W3MoSSe7 (P3m1), Sb substituting for Se (site 7 of 7), 1 in 28
functional: PBE+D3(BJ)
unit cell dimension a: 3.264 Å
cell parameter along the c axis: 25.51 Å
avg. dopant–NN distance (3 neighbors): 2.760 Å
volumetric strain based on volume per atom: 0.495 %

zinc-blende aluminum phosphide (F-43m, #216)
functional: PBEsol
unit cell dimension a: 5.476 Å
density ρ: 2.344 g/cm3
mean nearest-neighbour distance: 2.371 Å
shortest interatomic distance d_min: 2.371 Å
observed: a = 5.451 Å (cubic), density = 2.401 g/cm³ (zincblende)

Zn2Al5 (C2/m, #12), Sn at the Zn position, +1.5% biaxial strain in the (001) plane (cubic {311}), 1 in 10 substituted
functional: PBE
unit cell dimension a: 9.590 Å
cell length b: 2.925 Å
cell parameter along the c axis: 8.365 Å
avg. dopant–NN distance (12 neighbors): 2.976 Å
volumetric strain based on volume per atom: 0.697 %

HfFeGe (P-62m)
functional: PBEsol
unit cell dimension a: 6.445 Å
cell parameter along the c axis: 3.678 Å
density ρ: 11.56 g/cm3
mean nearest-neighbour distance: 2.515 Å
shortest interatomic distance d_min: 2.401 Å
observed: a = 6.56, c = 3.725 Å (single crystal, single-crystal X-ray diffraction)